When Rb2CaMgBi2 (Pccm) is calculated with r²SCAN+rVV10, the ΔEf is -0.7 eV/atom. We ran DFT-r2SCAN on ThPtP (P-6m2) and found that its ΔEf is -1.5 eV/atom. We ran r²SCAN+rVV10 on Cs4SrBi2 (P4_2/mcm) and found that its ΔEf is -0.7 eV/atom. We ran r²SCAN+U on Ni3TeO6 (P1) and found that its ΔEf is -1.2 eV/atom. As measured, Ni3TeO6 (R3) has a formation enthalpy of -1265 kJ/mol (powder, 298 K, transpiration vapour pressure).